m-ZrO2 by PBEsol => computed band gap 3.60 eV; vs experimental value: band gap 5.5 eV
GeSb2S4, 2D form by HSE06@PBE (remark: doubtful: differences from other cells or methods may come from unequal k-meshes, smearings or other settings) => computed band gap 0.51 eV
ordered AlTe0.25Se0.5S0.25 [P3m1, No. 156] by PBE+D3(BJ) => softest optical mode frequency at q = 0 (negative if unstable) 22.00 cm⁻¹
ordered Sn0.25Ge0.375Si0.375 [Cm, No. 8] by vdW-DF-C09 (remark: doubtful: it includes the strain energy of another functional's geometry) => formation energy per atom 0.08 eV per atom
ordered Hf0.5Zr0.5Se5, 2D form, isotropic in-plane strain of +1% by vdW-DF-cx => E_vac − EF 5.16 eV
4H-SiC, (11-20) biaxial strain, ε = +1% by GW (G0W0@PBE) => computed lowest direct band-gap energy E_dir 4.183 eV; vs experimental value: unstrained SiC (cubic, F-43m): smallest direct gap 6.0 eV (300 K)
CsCl-type ScCu by PET-OMat-S (machine-learned potential) => aggregate compressional wave velocity VP 5.069 km s⁻¹, isotropic aggregate VS 2.644 km s⁻¹, Debye characteristic temperature from elastic data 341.4 K
LaYAl2O6 [P4/mmm, No. 123] by vdW-DF-cx => hole effective mass mh* harmonically averaged over directions 1.341 mₑ
HfSe2 [P42/nmc, No. 137] by HSE06@PBE => computed lowest direct band-gap energy E_dir 1.038 eV; vs experimental value: HfSe2 (1T, P-3m1): smallest direct gap 2.02 eV (reflectivity)
Ta3W3N4 [P4mm], +0.5% uniaxial strain along [110] by SCAN => density of states N(E) averaged over approximately EF ± 0.2 eV 0.275 states/eV per atom
LiCu2Zn [P4/mmm, No. 123] by LDA => density of states N(E) averaged over approximately EF ± 0.2 eV 0.273 states/eV per atom, mean Fermi velocity ⟨vF⟩ 10.28 10⁵ m/s
ordered AlP0.75Sb0.25 [R3m, No. 160] by PBE (remark: doubtful: the gap is so narrow that the bands may be crossed or inverted) => computed lowest direct band-gap energy E_dir 0.713 eV
Sn2ZrSiGe4 [Cm, No. 8], ordering with Cm symmetry, 0% of pairs unlike by PBEsol => density of states N(E) averaged over approximately EF ± 0.4 eV 0.326 states/eV per atom, relative energy E_rel (reference: Pm ordering) -150.0 meV/atom
Pb6S3SeTe2 [P2/m, No. 10] by HSE06@PBE => computed band gap 0.53 eV
Al6PAs3Sb2 [P3m1, No. 156], external pressure of 4 GPa by PBE => volume per atom 23.8 Å3/atom
Sr2MgReO6 [Fm-3m, No. 225], +6.75% shear, axes [001] and [110] by PBE => density of states N(E) averaged over approximately EF ± 0.2 eV 0.359 states/eV per atom, spin polarization P close to the Fermi level 75.26 %, largest single-site spin moment (m_max) 0.420 Bohr magnetons, E(ε) − E(0) 14.03 meV/atom, shearing stress (τ) 5.282 GPa